DFT results

[PET-MAD-S 1.6+D3(BJ) (machine-learned potential)] CdI2-type MgBr2, +1% isotropic strain within the (0001) plane (remark: without LO-TO splitting): maximum zone-center phonon frequency (no LO-TO splitting) = 316 cm^-1
[PBEsol+D3] wurtzite GaAs (P63mc, hexagonal), +3% equibiaxial strain in (0001), other strain components zero (remark: without LO-TO splitting): maximum zone-center phonon frequency (no LO-TO splitting) = 258 cm^-1; vs observed: GaAs (P63mc): highest zone-centre phonon = 267 cm⁻¹ (nanostructure, Raman scattering at room temperature)